Task: estimate the GGA-PBEsol result for the (100) NbVO4 surface (P-421m, No. 113) (4.7 Å thick film).
Answer: density of states N(E) averaged over approximately E_F ± 0.2 eV 0.470 states/eV per atom, spin polarization near E_F 97.60 % and maximum local spin moment 1.286 Bohr magnetons

Q: What does rSCAN give for a two-dimensional (2D) nanosheet of Ga6Te2Se3S?
A: The electron affinity is 3.96 eV.

Task: estimate the PET-MAD-S 1.6 (machine-learned potential) result for Zn5S3Se2 (R3m).
Answer: E_f -0.95 eV/atom

Task: estimate the GGA-PBE result for Ag substituting for Pt in HfPtSi (Pnma) (1 in 8).
Answer: substitutional energy 2.34 eV

Task: estimate the r²SCAN result for aluminum on the silicon site (site 1 of 4) in GeSi4C4Sn (Cm, No. 8) (substituted fraction x = 1/12).
Answer: density of states N(E) averaged over approximately E_F ± 0.4 eV 0.046 states/eV per atom

Task: estimate the r²SCAN result for the (100) surface of Ge2Si (C2/m) (5.9 Å film, hydrogen-capped).
Answer: VBM depth below vacuum 4.70 eV

Q: What does MACE-MPA-0 (machine-learned potential) give for a neutral S-on-Ni antisite in NiCo2S4 (I41/amd) (28-atom cell, from the pure elements)?
A: The formation enthalpy is 2.46 eV.

Q: What does r²SCAN give for the (010) NbTiCN surface (C2/m, No. 12) (7.7 Å thick film)?
A: The E_surf is 3.10 J/m^2.

Experiment gives ZnK4P2 (R-3m) a = 5.664 Å (single crystal, single-crystal X-ray diffraction).
Task: estimate the GGA-PBE result for ZnK4P2 (R-3m, No. 166).
Answer: unit-cell parameter a 5.674 Å, cell parameter along the c axis 26.30 Å, density 1.927 g/cm3, mean nearest-neighbor separation 2.850 Å and minimum nearest-neighbour distance 2.222 Å

Task: estimate the BLYP result for the (010) surface of Pt2GeSi (P21/m) (3.7 Å film) (remark: doubtful: it includes the strain energy of another functional's geometry).
Answer: E_surf 0.45 J/m^2

Task: estimate the r2SCANh result for TaVO5 (P21/m).
Answer: calculated lowest direct bandgap 2.992 eV

Task: estimate the GGA-PBE result for SnGeSi4 (P3m1).
Answer: lowest optical phonon frequency at Γ (imaginary shown as negative) 57.06 cm-1